* zinc-blende BP in F-43m, (110) surface, 14.4 Å film: HSE06 calculated VBM–CBM gap 1.2 eV [observed: bulk BP (adamantine, F-43m): band gap = 2.0 eV (300 K)]
* Sc2InN3 in Immm, (010) surface, 4.5 Å film: PBEsol calculated VBM–CBM gap 1.4 eV
* Bi₆Sb₂Se₁₁S, two-dimensional crystal: r²SCAN calculated VBM–CBM gap 1.0 eV
* monoclinic Pd₂GeSi in P2₁, (001)-oriented surface, 10.7 Å film: PBE calculated VBM–CBM gap 0.0 eV
* rhombohedral Ag₆AsPS₆ in R3: HSE06@PBE calculated VBM–CBM gap 1.8 eV
* monoclinic In₂Ga₂AlAs₅ in Cm: PBEsol calculated VBM–CBM gap 0.2 eV
* rhombohedral InGaSe₂ in R3m: HSE03 calculated VBM–CBM gap 0.8 eV
* rhombohedral GeCrTe₃ in R3̄, two-dimensional crystal, 1 layer: WC calculated VBM–CBM gap 0.5 eV [observed: bulk GeCrTe3 (R-3): band gap = 0.6 eV (indirect, approximate)]
* rhombohedral In₂CTe in R3m: HSE06 calculated VBM–CBM gap 0.0 eV
* trigonal Zn₃S₂Se in P3m1: HSEsol calculated VBM–CBM gap 2.7 eV
* rhombohedral WSTe in R3m: rev-vdW-DF2 calculated VBM–CBM gap 0.6 eV
* ZrSnS4 in P2/m, sheet, 1 layer: HSE06 calculated VBM–CBM gap 1.2 eV
* HfZrTi2O8 in P1: r²SCANh calculated VBM–CBM gap 3.8 eV
* B1 aluminum nitride: HSE06 calculated VBM–CBM gap 6.0 eV [observed: AlN (hexagonal): band gap = 6.2 eV (300 K, direct)]
* monoclinic BiS₂ (bismuth disulfide) in C2/m: PBEsol calculated VBM–CBM gap 0.9 eV [observed: optical gap = 1.1 eV (at an unstated temperature, by UV-Vis-NIR spectroscopy)]
* orthorhombic Ta₂VSi₆ in C222, (001)-oriented surface, 13.0 Å film: PBEsol calculated VBM–CBM gap 0.0 eV
* monoclinic NiCu₃ in C2/m, (010)-oriented surface, 7.5 Å film: WC calculated VBM–CBM gap 0.0 eV [observed: bulk Cu0.75Ni0.25 (alloy, Fm-3m): band gap = 0 eV (metallic, no gap)]
* trigonal InAlN₂ in P3m1, (112̄0)-oriented surface, 8.3 Å film: HSE06@PBE calculated VBM–CBM gap 1.9 eV [observed: Al0.5In0.5N (alloy, wurtzite, P63mc): optical gap = 2.56 eV (film, sputtered on sapphire, degenerate n-type 10^20-10^21 cm-3, Burstein-Moss shifted)]
* MgZnO2 in R-3m, (11-20) surface, 9.1 Å film: PBE+D3(BJ) calculated VBM–CBM gap 1.1 eV [observed: Mg0.5Zn0.5O (alloy): band gap = 4.5 eV (film)]
* orthorhombic HfTiZr₂O₈ in C222: HSE06 calculated VBM–CBM gap 4.6 eV
* MgZn3O4 in Imm2, (100) surface, 5.2 Å film: PBEsol calculated VBM–CBM gap 1.4 eV [observed: Mg0.25Zn0.75O (alloy, wurtzite, P63mc): band gap = 3.8 eV (film, 300 K, optical absorption)]
* orthorhombic CdAs in Pbca: HSE06@PBE calculated VBM–CBM gap 0.5 eV
* monoclinic CdHgZn₂Se₄ in Pm: r²SCAN+rVV10 calculated VBM–CBM gap 0.5 eV
* 3R-MoSSe in R3m, sheet, 2 layers: HSE06@PBE calculated VBM–CBM gap 1.3 eV [observed: MoSSe (P3m1): band gap = 1.96 eV (film, 1 layer, 13 K, scanning tunnelling spectroscopy)]
* monoclinic W₃Ge₂Si₄ in C2/m, (001)-oriented surface, 4.5 Å film: rSCAN calculated VBM–CBM gap 0.0 eV
* monoclinic GaAlAs₂ in Cm, (010)-oriented surface, 4.0 Å film: HSE06@PBE calculated VBM–CBM gap 2.6 eV
* antifluorite potassium telluride: PBE calculated VBM–CBM gap 2.2 eV
* rhombohedral C (carbon) in R3̄, (101̄1)-oriented surface, 13.4 Å film, hydrogen-capped: HSE06@PBE calculated VBM–CBM gap 3.8 eV [observed: bulk C (diamond, Fd-3m): band gap = 5.33 eV]
* monoclinic AlGa₃As₄ in Cm: LDA calculated VBM–CBM gap 0.6 eV [observed: Ga0.75Al0.25As (alloy, F-43m): band gap = 1.81 eV (film, 300 K, direct, reflectivity)]
* CdSe (cadmium selenide), (110)-oriented slab, about 8 Å thick: PBEsol calculated VBM–CBM gap 0.0 eV
* antifluorite sodium selenide in Fm3̄m: HSE06@PBE calculated VBM–CBM gap 2.9 eV
* tetragonal SnS₂ (tin disulfide) in I4̄2d, (110)-oriented surface, 13.6 Å film: PW91 calculated VBM–CBM gap 1.5 eV [observed: bulk SnS2 (2H, P-3m1): band gap = 2.2 eV (indirect)]